Computed values

According to r2SCAN, Fe2PbBaO5 [C2, no. 5] has a V/N of 16.6 Å³ per atom.
At the r²SCAN+rVV10 level, CdI2-type silicon(IV) sulfide shows a V/N of 18.3 Å³ per atom. In the lab, SiS2 (I-42d) shows a volume of 21.34 Å³/atom (diffraction).
According to r2SCAN, Be4Sc3Ge2 [P-3m1, no. 164] has a V/N of 14.8 Å³ per atom.
According to r²SCAN+rVV10, Rb2ICl [Fm-3m] has a V/N of 36.2 Å³ per atom.
According to r2SCAN, Ga2TlKCs [I4/mmm, no. 139] has a V/N of 33.4 Å³ per atom.
According to r²SCAN+rVV10, KLaGeSe4 [P21] has a V/N of 29.4 Å³ per atom.
At the r²SCAN+D4 level, AgScTh2Se6 [P21/c] shows a V/N of 24.8 Å³ per atom.
According to r²SCAN+U, Ni4Na11Te3O19 [P1, no. 1] has a V/N of 11.5 Å³ per atom.